AlGaTe3 in Imm2, 1 + 1 superlattice
functional: WC
atomic volume: 35 Å³ per atom

BiHfTe, 2D slab, bilayer, 180° twist, Te on top of Hf
functional: r2SCAN
calculated band gap: 0.0 eV

Se4WZr in Cm
functional: r2SCAN+D3(BJ)
formation energy per atom: -0.9 eV per atom

CaGeMgN4Si in I-4, superlattice with 1/1 periodicity
functional: optPBE-vdW
CBM effective mass: 0.30 m_0

Pb2Sb2O4ICl in Amm2
functional: MS2
atomic volume: 20 Å³ per atom

WGe2 in I4/mmm
functional: MS2
density of states within about 0.4 eV of the Fermi energy: 0.263 states/eV per atom

AsGa4PSb2 in R-3m, superlattice with 2/2 periodicity
functional: r2SCAN-L
density of states within about 0.4 eV of the Fermi energy: 0.444 states/eV per atom

CaNaSb in F-43m
functional: PBEsol
atomic volume: 33 Å³ per atom

AlGaVZn in I-4m2, superlattice with 1/1 periodicity
functional: PET-OMAD-S (machine-learned potential)
formation energy per atom: -0.2 eV per atom

NaCdInS3 in Cm
functional: HSE06
calculated band gap: 2.4 eV

V2IrRh in Cmmm, 1 + 1 superlattice
functional: rev-vdW-DF2
remark: doubtful: it includes the strain energy of another functional's geometry
formation energy per atom: -0.5 eV per atom

CoSi in Pnma
functional: r2SCAN
density of states within about 0.4 eV of the Fermi energy: 0.472 states/eV per atom

AgCu in R-3m
functional: WC
atomic volume: 14 Å³ per atom

Ca2GeN4Si in I-4
functional: WC
CBM effective mass: 0.36 m_0

S2Si, 2D slab, bilayer, one layer rotated by 180°, S directly above S
functional: HSE12s
E_vac − E_VBM: 7.1 eV

Cd3SSeTe4Zn3 in P1, superlattice with 2/2 periodicity
functional: GLLB-SC
calculated band gap: 0.9 eV

antiperovskite NTi3Tl
functional: PBEsol+DMFT
maximum long-time d-shell magnetic moment in the paramagnetic phase: 0.295 μ_B
largest instantaneous d-electron local moment: 1.626 μ_B
quasiparticle mass enhancement: 1.413

Ge3SiTaZr in Pmm2, superlattice with 1/1 periodicity
functional: PET-MAD-S 1.6 (machine-learned potential)
Voigt–Reuss–Hill shear modulus: 71.24 GPa
Young's modulus (Voigt–Reuss–Hill average): 179.7 GPa
Poisson's ratio from the Hill-averaged bulk and shear moduli: 0.261
polycrystalline P-wave velocity: 5.060 km s⁻¹
transverse sound velocity vt of the polycrystalline aggregate: 2.878 km s⁻¹
elastic-constant Debye temperature TD: 372.8 K

Mo2S2SeTe in P3m1
functional: r2SCAN+D3(BJ)
atomic volume: 20 Å³ per atom

AgCuPd3Sb in Pmma, superlattice with 2/2 periodicity
functional: PBEsol
formation energy per atom: -0.2 eV per atom

Co2GeMn in Fm-3m
functional: HSE06
remark: doubtful: it includes the strain energy of another functional's geometry
formation energy per atom: -0.2 eV per atom
experiment: formation enthalpy -126.4 kJ/mol (powder, 298 K, high-temperature direct synthesis calorimetry)

AuSbSn4 in R-3m
functional: PBEsol
atomic volume: 27 Å³ per atom

ordered TaMo1.5W1.5 in Pmmn, superlattice with 2/2 periodicity
functional: PET-OMAD-S (machine-learned potential)
formation energy per atom: -0.1 eV per atom

D022 Ni3V
functional: PBEsol+DMFT
calculated band gap: 0.0 eV